compound & theory & calculated width of the largest electronic gap close to EF [eV] & calculated energy of the lowest unoccupied state relative to the highest occupied state [eV] & measured \\
\hline
β-TeO3 & HSE06 hybrid DFT & 2.915 & 2.915 & band gap = 3.25 eV (VF3-type rhombohedral (phase I, beta-TeO3), powder) \\